EAM (force field) gives intermetallic Co4Ag3 [I4/mmm, tetragonal] an elastic constant C44 of 72.55 GPa, a Poisson's ratio (Hill average) of 0.349, a longitudinal speed of sound in a polycrystal of 4.639 km/s, a transverse speed of sound in a polycrystal of 2.233 km/s and an elastic Debye temperature of 311.3 K.
PET-OMat-S (machine-learned potential) gives tin silicide (Sn4Si3) [R3m, rhombohedral] (+2% biaxial strain in the (0001) plane, other dimensions held) an energy relative to the unstrained cell of 7.665 meV/atom and a mean in-plane stress, positive in tension of 2.047 GPa.
DFT (PBEsol) gives iron boride (FeB2) [P6/mmm, hexagonal] a volume of 7.1 Å³/atom. In the lab, it shows a volume of 8.12 Å³/atom (diffraction).
DFT (PBEsol) predicts that CmPt2 [Fd-3m, cubic] (-1% uniaxial strain along [111]) (remark: doubtful) has a spin polarisation near the Fermi level of -6.38 %.
rev-vdW-DF2 predicts that PF4 [P1, triclinic] has a volume of 15.0 Å³/atom.
vdW-DF-C09 gives intermetallic PdAu2Sn4 [R-3m, rhombohedral] a density of states within about 0.2 eV of the Fermi level of 0.424 states/eV per atom.
r2SCAN meta-GGA gives intermetallic HgCu7 [Fm-3m, cubic] a formation energy of 0.11 eV/atom.
HSE06 hybrid DFT predicts that HfZr3O8 [P422] has a lattice constant a of 5.097 Å, a lattice constant c of 5.067 Å, a density of 7.319 g/cm³ and a mean distance to the nearest neighbour of 2.077 Å.
PET-OMat-S (machine-learned potential) gives intermetallic TaAg2Cu [P4/mmm, tetragonal] an elastic constant C44 of 62.98 GPa, a Poisson's ratio (Hill average) of 0.360, a longitudinal speed of sound in a polycrystal of 3.835 km/s, a transverse speed of sound in a polycrystal of 1.792 km/s and an elastic Debye temperature of 237.2 K.
AM05 gives K4InBrCl4 [Cm, monoclinic] (-2.4% biaxial strain in the (001) plane) (remark: doubtful) an electron effective mass of 0.59 m_e.
TM gives arsenopyrite-type IrN2 a hole mass (harmonic mean over directions) of 0.394 m_e.
r2SCAN meta-GGA predicts that zirconium nickel silicide (ZrNi2Si2) [I4/mmm, tetragonal] (+1% biaxial strain in the (001) plane) has a lattice constant a of 3.788 Å, a lattice constant c of 9.547 Å, a density of 6.419 g/cm³, a mean distance to the nearest neighbour of 2.388 Å, a shortest distance from Zr to its first shell of neighbours of 2.920 Å and a longest distance from Zr to its first shell of neighbours of 3.047 Å. Experiment gives unstrained ZrNi2Si2 (I4/mmm) a = 3.75, c = 9.68 Å (diffraction).
MACE-MPA-0 (machine-learned potential) gives intermetallic Ti2Ni5 [R-3m, rhombohedral] a formation energy of 0.06 eV/atom.
HSEsol predicts that C10H8Br2F2N2Pd [P-1, triclinic] (at 0.5 GPa) has a calculated smallest direct gap of 3.666 eV.
r2SCAN meta-GGA predicts that chromium germanide (Cr7Ge) [Pm-3, cubic] (+2% biaxial strain in the (111) plane, other dimensions held) has a density of states within about 0.2 eV of the Fermi level of 0.775 states/eV per atom, an energy relative to the unstrained cell of 15.72 meV/atom and a mean in-plane stress, positive in tension of 10.34 GPa.
r2SCAN+D3(BJ) predicts that C4H4I2 [P-1, triclinic] has an electron effective mass of 1.54 m_e.
DFT (PBEsol) predicts that intermetallic IrPd2 [I4/mmm, tetragonal] has a bulk modulus of 255 GPa.
PET-OMat-S (machine-learned potential) gives TaPd6Al [P4/mmm] a shear modulus (Hill average) of 80.84 GPa, a Young's modulus (Hill average) of 209.4 GPa, an elastic constant C11 of 260.2 GPa, an elastic constant C12 of 125.5 GPa, an elastic constant C13 of 131.3 GPa and an elastic constant C33 of 239.4 GPa.
PET-OMAD-S (machine-learned potential) predicts that intermetallic Au12InSn2 [I4/m, tetragonal] has a bulk modulus of 131 GPa.
HSE06 hybrid DFT gives intermetallic TiNi4Al5 [P4/mmm, tetragonal] a calculated band gap of 0.00 eV.
PBEsol+DMFT gives intermetallic Ta6VFe [Fmmm, orthorhombic] a largest lasting moment of a d shell in the paramagnet of 0.522 μB, a largest instantaneous moment of a d shell of 1.874 μB and a mass enhancement of the quasiparticles of 1.233.
DFT (PBEsol) predicts that K2AgBr7 [I4/mmm] (remark: without LO-TO splitting) has a highest zone-center phonon of 254 cm-1.
HSE06 hybrid DFT predicts that ordered AlP0.5As0.5 [R3m, rhombohedral] (-1.6% biaxial strain in the (10-10) plane) has a lattice constant a of 6.761 Å, a lattice constant b of 3.956 Å, a lattice constant c of 6.712 Å, a density of 3.136 g/cm³, a mean distance to the nearest neighbour of 2.370 Å and a shortest distance from Al to its first shell of neighbours of 2.346 Å.
PET-OMat-S (machine-learned potential) predicts that Ge3STe2 [Cm, monoclinic] has a shear modulus (Hill average) of 16.93 GPa, a Young's modulus (Hill average) of 42.46 GPa, a Poisson's ratio (Hill average) of 0.254, a longitudinal speed of sound in a polycrystal of 3.099 km/s, a transverse speed of sound in a polycrystal of 1.780 km/s and an elastic Debye temperature of 198.3 K.
r2SCAN meta-GGA gives rhombohedral LaCoO3 (+1% biaxial strain in the (0001) plane) a lattice constant a of 5.483 Å, a lattice constant c of 12.86 Å, a density of 7.316 g/cm³, a mean distance to the nearest neighbour of 2.034 Å, a shortest distance from Co to its first shell of neighbours of 1.939 Å and a longest distance from Co to its first shell of neighbours of 1.939 Å. Experimentally, unstrained LaCoO3 (R-3c) has a = 5.443, c = 13.095 Å (293 K, powder X-ray diffraction) and a density of 7280 kg/m³ (298 K, from lattice constants).
DFT (PBEsol) gives Ga6AlSb3As4 [Imm2, orthorhombic] a volume of 25.2 Å³/atom.
SCAN gives zirconium molybdenum tin sulfide (ZrMoSn2S8) [C2/m, monoclinic] (remark: doubtful: it includes the strain energy of another functional's geometry) a formation energy of -0.74 eV/atom.
N12 gives Li10SiP2Se12 [P42mc, tetragonal] (+1% uniaxial strain along [100], other dimensions held) a calculated smallest direct gap of 1.675 eV.
MS2 gives W5Rh [P4/mmm] (on the lattice of Cr5Rh) a density of states within about 0.2 eV of the Fermi level of 0.749 states/eV per atom.
RPA@r2SCAN predicts that intermetallic Ti2Pt3Rh3 [R-3m, rhombohedral] has a formation energy of -0.81 eV/atom.
RPA@r2SCAN gives Li3MoO3F3 [R3, rhombohedral] a formation energy of -2.61 eV/atom.
HSE06 hybrid DFT predicts that scandium silver selenide (ScAgSe2) [P212121, orthorhombic] has a calculated band gap of 1.73 eV.